First-principles data

Crystal & Symmetry & System & Functional & Remark & Average volume per atom [Å^3/atom] & observed \\
\hline
Ga$_{3}$BP$_{4}$ & P$\bar{4}$m2, No. 115 & P-4m2 order & DFT-PBEsol & - & 18 & - \\
monoclinic InGaAl2BP5 & #8 & - & PET-OMAD-S (machine-learned potential) & - & 19 & - \\
CoRu$_{5}$Sn$_{6}$ & C2/m, No. 12 & +1.2% biaxial strain in the (001) plane & CHGNet 0.3.0 (machine-learned potential) & - & 20 & - \\
CuSbF6 & P3m1 & - & r2SCAN+D3(BJ) & - & 17 & - \\
Pt$_{7}$Co$_{4}$ & P$\bar{1}$, No. 2 & - & EAM (force field) & - & 13 & - \\
Ca2MoO5 & I4mm & - & DFT-PBEsol & - & 17 & - \\
HfZrSi$_{2}$ & P4/mmm, No. 123 & +1% uniaxial strain along [100] & SCAN & - & 19 & - \\
Mo$_{3}$S$_{2}$Te$_{4}$ & P3m1, No. 156 & - & optPBE-vdW & - & 25 & - \\
Ba$_{3}$NbFe$_{2}$S$_{9}$ & P$\bar{3}$m1, No. 164 & at 2 GPa & PET-OMat-S (machine-learned potential) & - & 21 & - \\
C5H13N3O3 & P-1 & +2% biaxial strain in the (001) plane & r2SCAN+D3(BJ) & - & 9 & unstrained C5H13N3O3 (P-1): volume 9.02 Å³/atom (120 K, diffraction) \\
Cd$_{4}$Hg$_{2}$SeTe$_{5}$ & Cm, No. 8 & - & DFT-HSE06 & - & 34 & - \\
Rb$_{2}$MoBr$_{6}$ & Fm$\bar{3}$m, No. 225 & - & PET-OMat-S (machine-learned potential) & - & 35 & - \\
Nb$_{2}$Ru & I4/mmm, No. 139 & - & PET-OMAD-S (machine-learned potential) & - & 16 & - \\
Sr3Ca3HfO8 & C2/m & -2% uniaxial strain along [001] & CHGNet 0.3.0 (machine-learned potential) & - & 16 & - \\
AgC$_{2}$N$_{3}$ & Pnma, No. 62 & at 8 GPa & DFT-HSE06 & - & 12 & AgC2N3 (Pnma) at ambient pressure: volume 14.53 Å³/atom (diffraction) \\
RbCoBiCl6 & P312 & spins alternating (10-11) planes & DFT-PBEsol & - & 31 & - \\
BaNaAlF$_{6}$ & P312, No. 149 & at 1.5 GPa & DFT-HSE06 & - & 15 & BaNaAlF6 (Pna21) at ambient pressure: volume 13.93 Å³/atom (diffraction) \\
Ni$_{9}$GeSb$_{2}$ & P4/mmm, No. 123 & -2% uniaxial strain along [001] & PET-OMat-S (machine-learned potential) & - & 12 & - \\
He & Fm$\bar{3}$m, No. 225 & - & HSE06+D3 & doubtful: two programs disagree under rVV10 & 13 & - \\
CaHgGe & P63/mmc & - & PET-OMat-S (machine-learned potential) & - & 25 & - \\
CoPt$_{2}$Ni$_{8}$ & C2/m, No. 12 & -0.5% biaxial strain in the (010) plane & DFT-PBEsol & - & 11 & - \\
Cd$_{2}$HgC$_{3}$N$_{6}$ & C2/m, No. 12 & - & DFT-PBEsol & - & 13 & - \\
In$_{3}$AlSb$_{4}$ & Fmm2, No. 42 & - & DFT-PBEsol & - & 33 & - \\
TaSnSe$_{2}$ & P6$_{3}$/mmc, No. 194 & - & DFT-r2SCAN & - & 24 & - \\